Computed values

Calculations on monoclinic YTiO3F (No. 12) with r²SCAN yield a heat of formation of -3.75 eV atom⁻¹.

With r²SCAN, we obtain for monoclinic Sr3Zn3Ga (No. 12) a heat of formation of -0.29 eV atom⁻¹.

As measured, ZnGeAs2 (I-42d) has a formation enthalpy of -73.2 kJ/mol. With HSE06+D3, we obtain for chalcopyrite ZnGeAs2 a heat of formation of -0.18 eV atom⁻¹.

With GGA-PBEsol, we obtain for rhombohedral Ti6Al7 (No. 166) a heat of formation of -0.35 eV atom⁻¹.

With r²SCAN, we obtain for SrSiTeO6 (P312) a heat of formation of -2.31 eV atom⁻¹.

Calculations on monoclinic NaBiO2 (No. 15) with r²SCAN+rVV10 yield a heat of formation of -1.53 eV atom⁻¹.

With r²SCAN+rVV10, we obtain for orthorhombic Ge2SiSe6 (No. 72) a heat of formation of -0.32 eV atom⁻¹.

Experimentally, TiMn2 (P63/mmc) has a formation enthalpy of -87 kJ/mol (give or take 0.023, at 298 K, by drop calorimetry). With r²SCAN, we obtain for hexagonal TiMn2 (No. 194) a heat of formation of -0.13 eV atom⁻¹.

Calculations on ScHf3N4 (Pm-3m) with r²SCAN yield a heat of formation of -2.03 eV atom⁻¹.

Calculations on wurtz-kesterite Ag2ZnSiS4 with r²SCAN+rVV10 yield a heat of formation of -0.60 eV atom⁻¹.

With r²SCANh, we obtain for monoclinic TiAl35As18P18 (No. 6) a heat of formation of -0.70 eV atom⁻¹.

Calculations on GeSi7O16 (Immm) with r²SCAN yield a heat of formation of -2.73 eV atom⁻¹.

Calculations on tetragonal CuGa3As2Te2 (No. 115) with r²SCANh yield a heat of formation of -0.42 eV atom⁻¹.

Calculations on MgHg12 (Im-3) with r²SCAN+rVV10 yield a heat of formation of -0.03 eV atom⁻¹.

Calculations on Hf4N (P-43m) (no spin) with r²SCAN yield a heat of formation of -0.43 eV atom⁻¹.

Calculations on cubic Bi2Ir2O7 (No. 227) with r²SCAN+rVV10 yield a heat of formation of -1.17 eV atom⁻¹.

In experiments on CuInSe2 (I-42d), the formation enthalpy is -200 kJ/mol. With HSE06+D3, we obtain for chalcopyrite CuInSe2 a heat of formation of -0.54 eV atom⁻¹.

With r²SCAN, we obtain for orthorhombic LaPd2Pt3Si3 (No. 63) (spin polarisation off) a heat of formation of -0.92 eV atom⁻¹.

With GGA-PBEsol, we obtain for monoclinic La4Ga2O9 (No. 14) a heat of formation of -3.01 eV atom⁻¹.

Calculations on orthorhombic Y2TiN3 (No. 71) with r²SCAN yield a heat of formation of -1.80 eV atom⁻¹.

Calculations on ZrTiSi2 (Pmn21) with r²SCAN yield a heat of formation of -0.87 eV atom⁻¹.

Calculations on SiSe (Pnma) with vdW-DF3-opt2 yield a heat of formation of -0.15 eV atom⁻¹.

With r²SCAN+U, we obtain for tetragonal MoO(PO4) (No. 85) a heat of formation of -2.25 eV atom⁻¹.

Calculations on ZnInGaO4 (R3m) with HSE06+D3 yield a heat of formation of -1.78 eV atom⁻¹.